First-principles data

Crystal & Symmetry & Case & Theory & Cell volume per atom [Å3/atom] & measured \\
\hline
MnP-type NiGe & - & -1% uniaxial deformation along [001] & DFT-PBEsol & 13 & unstrained NiGe (Pnma): volume 13.40 Å³/atom (diffraction) \\
MoW$_2$NbS$_8$ & P3m1, no. 156 & - & optB86b-vdW & 18 & - \\